orthorhombic Cd₅SeTe₄ (space group Imm2, No. 44), (100) face, 9.1 Å slab by GGA-PBEsol → calculated direct gap E_g,dir 1.411 eV [lab value: bulk Cd5SeTe4 (alloy, F-43m): band gap = 1.43 eV (photoluminescence)]
LaAl3Ge2 (space group P63/mmc), neutral Ge vacancy, 48-atom cell, from the pure elements by GGA-PBEsol → formation enthalpy 1.1 eV
In4Al3N7 (space group I-4m2), Pb substituting for In (site 1 of 2), 25% Pb by GGA-PBEsol → calculated energy separation between the highest filled and lowest empty states 0.000 eV
rhombohedral BaPt₃ (space group R3̄m, No. 166), (112̄0) face, 6.8 Å slab by r²SCAN → mean distance to the closest neighbouring atom 2.703 angstrom, geometric slab thickness excluding atomic radii 4.729 angstrom, minimum interatomic distance 2.599 angstrom